First-principles data

With HISS+SOC, we obtain for Cd2HgS2Se (P1) a calculated electronic band gap of 1.59 eV.

Measurements on InBr3 (C2/m) find a volume of 30.33 Å³/atom (diffraction). With r2SCAN+D3(BJ), we obtain for indium(III) bromide (C2/m, no. 12) a cell volume per atom of 31.3 Å3/atom.